Compound, Symmetry, observed, Theory, Volume [Å3/atom]
silver bismuthate, R3̄, volume 14.81 Å³/atom (diffraction), DFT-r2SCAN, 15
Ti₄Bi₆O₁₇, P1, -, DFT-r2SCAN, 14
YRbGeO₄, Pnma, -, r2SCAN+rVV10, 18
Y2Mn3Te3O18, R32, -, r2SCAN+rVV10, 12